Calculated properties

At the GFN1-xTB (tight binding) level, Sn2Ge3Si3 (P3m1) shows a lowest optical-branch frequency at the BZ center (negative for an imaginary mode) of 29.14 cm-1.
According to PBEsol, Ga2InAs3 (Imm2, No. 44) (remark: without LO-TO splitting) has a maximum zone-center phonon frequency (no LO-TO splitting) of 259 cm-1.
Measurements on Pb0.5Sr0.5TiO3 (alloy) find an optical gap of 3.55 eV (film). At the PBE level, Ti2PbSrO6 (P4/mmm, No. 123) (under biaxial strain of -2% in the (001) plane) shows a calculated electronic band gap of 1.89 eV.
At the PBEsol level, HfVO4 (P-4m2) (at 3 GPa) shows a net spin moment of 0.17 Bohr magnetons per atom.
At the PBEsol level, ZrMnO3 (R-3, No. 148) (-0.8% [1-100] uniaxial strain) shows a strain averaged over the two transverse directions of 0.309 %.
In experiments on Sn (I41/amd), the volume is 27.06 Å³/atom (298 K, diffraction). According to PBE, elemental tin (I4/mmm, No. 139) has an atomic volume of 39.5 Å³/atom.
According to LDA, NbRuSr2O6 (P4/mmm, No. 123) (remark: doubtful: it includes the strain energy of another functional's geometry) has a formation energy from the elements of -2.77 eV/atom.
At the r2SCAN level, ordered Ge0.125Si0.875C (P3m1, No. 156) (+1% [0001] uniaxial strain) shows an atomic volume of 10.6 Å³/atom.